First-principles data

## Cs2Au2SnS4 [Fddd]
DFT-HSE06 results
computed least direct gap: 3.10 eV
computed band gap with spin-orbit coupling: 2.87 eV

## Y6PtCl10 [P-1], start: r²SCAN
G0W0 from r2SCAN results
least direct gap by G0W0 from r2SCAN: 1.59 eV
excess of the least direct gap over the band gap by G0W0 from r2SCAN: 0.14 eV

## NiO6Ta2 [P321]
r2SCANh results
largest atomic moment: 1.69 μB
magnetisation: 0.00 T
lead of parallel spins over the best other order: -1 meV per magnetic atom
expt.: NiO6Ta2 (tri-rutile, P42/mnm): ordered moment 1.93 μB (for Ni, 2 K, neutron powder diffraction)

## Cr3Nb4Si2V3 [P-6m2]
DFT-r2SCAN results
volume: 14.2 Å³/atom

## CrTc9As19Te [Pm], (10-1) surface
RPBE results
adsorption energy of OH by RPBE: 0.06 eV
adsorption energy of H less that of OH by RPBE: 0.03 eV

## LaGaSiO [R3m]
r2SCAN+rVV10 results
net magnetic moment: 0.00 μB/atom

## BCLa2 [P21/m], (102) surface plane
DFT-r2SCAN results
surface energy: 0.58 J/m2

## OsP4Si2 [Cm]
DD-r2SCANH with spin-orbit coupling results
excess of the least direct gap over the band gap by DD-r2SCANH: 1.07 eV

## HgMoO4 [Cmcm]
r2SCAN+U results
density: 5.88 g/cm³
energy above competing phases: 67 meV/atom

## AsLu3S3 [Pm-3m]
r2SCAN+rVV10 results
net magnetic moment: 0.00 μB/atom

## CK2N2 [C2/m]
DFT-r2SCAN results
formation energy: -0.60 eV/atom

## sillimanite (Al2O5Si) [Pnma]
DFT-HSE06 results
computed least direct gap: 7.23 eV
expt.: band gap 9.1 eV (single crystal, XPS valence edge plus core-level electron energy loss onset)